First-principles data

With HSE, we obtain for BaSrTl4O4 (P2/m) a CBM effective mass of 0.32 m0. Calculations on C26H34N4 (P-1, #2) with r2SCAN+rVV10 (remark: doubtful) yield a CBM effective mass of 2.46 m0. With HSE, we obtain for Li2GeBr4 (I4/mmm, #139) a CBM effective mass of 0.18 m0. Calculations on Ca2CdTe3 (Immm) (on the lattice of Ca2MgTe3) with r²SCAN yield a CBM effective mass of 0.77 m0. Calculations on Pb2B2SiO7 (P-421m) (on the lattice of Ca2B2SiO7) with r²SCAN yield a CBM effective mass of 0.36 m0. Calculations on cubic monocalcium silicate perovskite (-1.5% biaxial strain in the (001) plane) with HSE yield a CBM effective mass of 0.39 m0. With WC, we obtain for PdZrHfS6 (P1, #1) (+2% biaxial strain in the (010) plane, other dimensions held) (remark: doubtful) a CBM effective mass of 0.59 m0. With r²SCAN, we obtain for CuBaPO4 (I-4, #82) a CBM effective mass of 0.53 m0. Calculations on GeClBr (C2/m, #12) with LDA yield a CBM effective mass of 0.44 m0. Calculations on C6H4N2O4 (P2_1/c, #14) with SCAN+rVV10 yield a CBM effective mass of 2.88 m0. With LDA, we obtain for AlFeNbMg (F-43m, #216) (on the lattice of MgNbRuAl) a CBM effective mass of 0.36 m0. Calculations on C4H6N4O3S2 (P-1, #2) with LDA yield a CBM effective mass of 3.10 m0. In experiments on Bi2S3 (Pnma), the electron mass is 0.76 m_e (polycrystal, 3.4e+19 carriers per cm³, 295 K). Calculations on stibnite-type bismuth sulphide with r2SCAN+D3(BJ) yield a CBM effective mass of 0.62 m0. Experiment gives HgS (β, F-43m) at ambient pressure an electron mass of 0.028 m_e. Calculations on cinnabar (mercury(II) sulfide) (P3_221, #154) (at 2 GPa) with TPSS yield a CBM effective mass of 0.64 m0. With HSE, we obtain for NaLiV2Se3S (C2/m) (+3% biaxial strain in the (001) plane, other dimensions held) a CBM effective mass of 0.51 m0. Calculations on Na2YScTe4 (P2/m) with N12-SX (remark: doubtful) yield a CBM effective mass of 0.47 m0. Calculations on ZrPb2O2Se2 (I4/mmm, #139) (+2% uniaxial strain along [110]) with GGA-PBEsol yield a CBM effective mass of 0.25 m0. Calculations on PaRbF6 (Cmme, #67) with r2SCAN+D3(BJ) (remark: doubtful) yield a CBM effective mass of 7.12 m0. With HLE16, we obtain for delafossite silver aluminium oxide (R-3m, #166) (-0.75% uniaxial strain along [11-20]) a CBM effective mass of 0.48 m0. With r²SCAN, we obtain for Ag3InAl2Se6 (I-4) a CBM effective mass of 0.14 m0. When unstrained KTaO3 (perovskite, Pm-3m) is measured, the electron mass is 0.8 m_e (density-of-states, Seebeck coefficient). With r²SCAN, we obtain for KTaO3 (Pm-3m) (-1% biaxial strain in the (110) plane) a CBM effective mass of 0.41 m0. With r2SCAN+D3(BJ), we obtain for C2H6Cl5SeTa (Cmc2_1, #36) (at 1 GPa) (remark: doubtful) a CBM effective mass of 4.10 m0. Calculations on Al2PAs (Pmn2_1, #31) with HSE yield a CBM effective mass of 0.31 m0. With SCAN, we obtain for BaSiO3 (barium metasilicate) (R-3m, #166) (-1.5% biaxial strain in the (0001) plane) a CBM effective mass of 0.43 m0.